First-principles data

Task: estimate the r2SCAN+rVV10 result for Th2CBr3 (C2/m).
Answer: density 6.97 g/cm³, energy above competing phases 5 meV/atom and cohesive energy 5.64 eV/atom

Task: estimate the r2SCAN+U result for a neutral O vacancy defect (VO) in monoclinic GaCrO3 (C2/c).
Answer: change of the net moment by a vacancy 0.00 μB

Task: estimate the r2SCAN+U result for Ni10SnGeO8(BO3)4 (P21/m).
Answer: net moment 0.0 μB per atom

Task: estimate the HSE06 hybrid DFT result for GdCuS2 (P21/c).
Answer: calculated band gap 2.2 eV

Task: estimate the r2SCAN meta-GGA result for cubic Fe2MnGe (Fm-3m).
Answer: largest atomic moment 2.97 μB, magnetisation 0.00 T, size of the spin polarisation at Fermi level 0.00 % and lead of parallel spins over the best other order -109 meV per magnetic atom
As measured, Fe2MnGe (alloy, P63/mmc) has a saturation moment per atom of 1.375 μB (saturation magnetization).

Task: estimate the r2SCAN+rVV10 result for triclinic Sc2Te5O13 (P-1).
Answer: energy of formation -1.9 eV per atom

Q: What does r2SCAN meta-GGA give for the monoclinic Ru2Ir3 (22-1) surface (C2/c)?
A: The work function is 5.3 eV.

Q: What does r2SCAN meta-GGA give for Hf4FeSn2 (I4/mcm)?
A: The energy of formation is -0.2 eV per atom.

Q: What does r2SCAN+rVV10 give for the monoclinic RbAlI3 (110) surface (P2_1/c)?
A: The surface energy is 0.2 J/m².

Task: estimate the r2SCAN meta-GGA result for orthorhombic HfNb2Mo (Immm).
Answer: shear modulus 57 GPa and Young's modulus 154 GPa

Task: estimate the r2SCAN+U result for orthorhombic NaUO3 (Pnma).
Answer: volume 14 Å³ per atom
Measurements on NaUO3 (Pnma) find a volume of 14.14 Å³/atom (diffraction).

Task: estimate the r2SCAN meta-GGA result for rhombohedral Ho2Ni3Ir (R-3m).
Answer: shear modulus 55 GPa and Young's modulus 148 GPa

Task: estimate the DFT (PBEsol) result for tetragonal Sr8Bi5As (I-4).
Answer: net moment 0.0 μB per atom

Q: What does HSE06 with spin-orbit coupling where it matters, at 300 K give for rhombohedral MgZrO3 (R3c)?
A: The density-of-states mass of the electrons in HSE06 is 6.97 mₑ.

Task: estimate the derived from HSE06, and from the study of doping limits (r2SCAN, against HSE06's band edges) result for kesterite-type Cu2ZnSnSe4.
Answer: span between the two doping limits 0.49 eV

Q: What does r2SCAN+rVV10 give for monoclinic Ho3Te2Se2 (C2/m)?
A: The shear modulus is 33 GPa and the Young's modulus is 82 GPa.

Task: estimate the r2SCAN+rVV10 result for tetragonal AgCd2InS4 (I-42m).
Answer: net moment 0.0 μB per atom

Q: What does r2SCANh give for SrMg40Zn7N32 (Imm2)?
A: The calculated band gap is 1.9 eV.

Q: What does r2SCAN0 give for Ba23Sr8PdO32 (Pmmm) (no spin)?
A: The volume is 20 Å³ per atom.

Task: estimate the r2SCAN meta-GGA result for the cubic ScNi4Au (111) surface (F-43m).
Answer: adsorption energy of H by r2SCAN -0.792 eV, adsorption energy of CO by r2SCAN -2.22 eV and adsorption energy of H less that of CO by r2SCAN 1.42 eV

Q: What does r2SCAN meta-GGA give for tetragonal Li11Sr (I4_1/amd)?
A: The energy of formation is 0.0 eV per atom.

Task: estimate the r2SCAN+rVV10 result for orthorhombic HfSnTe4 (Cmc2_1).
Answer: energy of formation -0.6 eV per atom

Task: estimate the r2SCAN+rVV10 result for Mg2ZnSe2S (Cc).
Answer: energy of formation -1.3 eV per atom

Task: estimate the r2SCAN+rVV10 result for monoclinic Zn2Sn2Sb3N (C2).
Answer: elongation of the equilibrium shape 1.05, flatness of the equilibrium shape 1.075, share of the equilibrium shape on its main form of face 24 %, mean surface energy of the equilibrium shape 0.58 J/m², formation energy of a 5 nm particle 0.144 eV per atom and sphericity of the equilibrium shape 0.94

Task: estimate the r2SCAN meta-GGA result for the (001) surface of Ba3AlSb3 (Cmce).
Answer: adsorption energy of whole CH4 in r2SCAN -0.13 eV

Q: What does RPBE give for the tetragonal YIn2Sn (111) surface (P4/mmm)?
A: The adsorption energy of O by RPBE is -0.47 eV, the adsorption energy of CO by RPBE is -0.72 eV and the adsorption energy of O less that of CO by RPBE is 0.25 eV.

Task: estimate the r2SCAN meta-GGA result for Ga24MoB7N32 (P1) (remark: the magnetic order is undecided).
Answer: largest atomic moment 1.61 μB, magnetisation 0.05 T and lead of parallel spins over the best other order 0.0 meV per magnetic atom

Q: What does HSE06 hybrid DFT give for triclinic Sr7Ag8Sn(AsO4)8 (P1)?
A: The net moment is 0.0 μB per atom.

Q: What does r2SCAN meta-GGA give for monoclinic MgAg6Al3 (P2_1/m)?
A: The density is 7.48 g/cm³, the energy above competing phases is 19 meV/atom, the cohesive energy is 3.05 eV/atom and the states at Fermi level is 0.26 per eV per atom.

Q: What does r2SCAN+rVV10 give for gasparite-(La) (LaAsO4)?
A: The density-of-states mass of the electrons is 0.54 mₑ, the density-of-states mass of the holes is 3.55 mₑ, the electrons' least distance to the next band, among the states near their edge is 0.41 eV, the electron mass in the lightest direction is 0.53 mₑ, the electron mass in the heaviest direction is 0.59 mₑ and the distance from the electrons' edge to the other spin's is 0.00 eV.

Q: What does r2SCAN+rVV10 give for Ag2MgSnS4 (I-42m)?
A: The density is 4.29 g/cm³, the energy above competing phases is 41 meV/atom and the cohesive energy is 3.63 eV/atom.

Q: What does HSEsol give for triclinic Ag16Ga8Al8OSe31 (P1)?
A: The calculated band gap with spin-orbit coupling is 1.70 eV, the density is 5.42 g/cm³ and the energy above competing phases is 36 meV/atom.